NiCuAg3 (Cm), at 8 GPa
functional: EAM (force field)
mean atomic volume: 14 A^3/atom

Cu2Ga2Se3S (C2), at 4 GPa
functional: r²SCAN
mean atomic volume: 20 A^3/atom

BSi2As (I-42d), -1.5% biaxial strain in the (001) plane
functional: PBE0
computed lowest direct bandgap: 1.274 eV

TaFeNiAl (F-43m)
functional: revTPSS
mean atomic volume: 13 A^3/atom

Ca2VO4 (I4/mmm)
functional: r²SCAN
min. optical phonon freq. at Γ (imag. as negative): 136.9 1/cm

Mn3Si (trimanganese silicide) (Pm-3n)
functional: HSE
remark: doubtful
ΔE_f: 0.1 eV atom⁻¹
measured: Mn3Si (Fm-3m): formation enthalpy -103 kJ/mol (298 K)

AgCNS (R3m), +0.5% uniaxial strain along [1-100]
functional: LDA
mean atomic volume: 20 A^3/atom
measured: unstrained AgCNS (C2/c): volume 17.71 Å³/atom (diffraction)

CaCdZn2S4 (Amm2)
functional: GGA-PBEsol
mean atomic volume: 23 A^3/atom

Ca3AsF3 (P21/m)
functional: r2SCAN+D3(BJ)-ATM
remark: doubtful
m_h* (harmonic average over directions): 0.847 m0

ZrTiCu2Si4 (P4mm)
functional: r²SCAN
a: 3.628 Å
unit-cell parameter c: 8.828 Å
calculated density: 5.410 g/cc
avg. NN distance r_NN: 2.505 Å

Zn3CdSSe2Te (P1)
functional: r²SCAN
mean atomic volume: 25 A^3/atom

GaAl2P3 (Imm2), +1% uniaxial strain along [100]
functional: r²SCAN
a: 3.905 Å
lattice parameter b: 11.59 Å
unit-cell parameter c: 5.438 Å
calculated density: 2.922 g/cc
avg. NN distance r_NN: 2.367 Å
shortest center-to-vertex distance in the Al coordination polyhedron: 2.366 Å

HfV2In4 (I4/mmm)
functional: HSE
computed E_gap: 0.0 eV

SrInZn2Ga (Imm2)
functional: WC
electronic density of states near the Fermi level (within about 0.2 eV): 0.348 states/eV per atom

Au2PdInSb (P3m1)
functional: r2SCAN+SOC
mean atomic volume: 22 A^3/atom

BeCd2Te3 (P3m1), +2.4% biaxial strain in the (0001) plane
functional: HSE
computed lowest direct bandgap: 1.921 eV

TeSe2 (C2), -1.6% uniaxial strain along [010]
functional: HSE06+D3
maximum first-shell Se–neighbour separation r_max: 2.567 Å

ZrAuGa2 (P4/mmm)
functional: GGA-PBEsol
mean atomic volume: 17 A^3/atom

MgIn2ZnF6 (Fm-3m)
functional: rSCAN
ΔE_f: -2.6 eV atom⁻¹

VRuCoSi3 (R3m), +1% biaxial strain in the (0001) plane
functional: HISS
mean atomic volume: 14 A^3/atom

Sr2Au (Pnnm)
functional: HISS
min. optical phonon freq. at Γ (imag. as negative): 33.45 1/cm

CdHg3S2Te2 (R3m)
functional: PET-MAD-S 1.6 (machine-learned potential)
ΔE_f: -0.3 eV atom⁻¹

AgV4GaC2 (P-6m2)
functional: N12
ΔE_f: -0.4 eV atom⁻¹

Mg2Pd3Sn (P-3m1)
functional: GGA-PBEsol
intrinsic resistivity at 300 K: 9 uOhm cm

Cu3Ir4Sn2 (P-3m1)
functional: HISS
mean atomic volume: 14 A^3/atom

TiNbMo4 (F-43m)
functional: SevenNet-0 (machine-learned potential)
remark: without LO-TO splitting
highest phonon wavenumber at q = 0 (without LO–TO splitting): 263 1/cm

PtNiCoAl3 (P4mm)
functional: GGA-PBEsol
mean atomic volume: 12 A^3/atom

FeSi (P6/mmm)
functional: TM
ΔE_f: -0.4 eV atom⁻¹
measured: FeSi (FeSi type, P213): formation enthalpy -19.2 kcal/mol

Ca2CdS3 (Immm)
functional: vdW-DF3-opt2
mean atomic volume: 23 A^3/atom

Sn2SiGeO8 (I-4m2)
functional: GGA-PBEsol
m_h* (harmonic average over directions): 2.751 m0
Voigt–Reuss–Hill shear modulus: 80.37 GPa
isotropic Young's modulus in the Voigt–Reuss–Hill (VRH) scheme: 212.3 GPa
elastic constant C11: 340.6 GPa
elastic constant C12: 73.59 GPa

RbY2TlSe4 (P-6m2)
functional: PET-MAD-S 1.6 (machine-learned potential)
remark: without LO-TO splitting
highest phonon wavenumber at q = 0 (without LO–TO splitting): 234 1/cm

Ga2PN (Pmc21)
functional: AM05
remark: doubtful: it includes the strain energy of another functional's geometry
ΔH_mix relative to GaN (P63mc) and GaP (P63mc): 166.8 meV per atom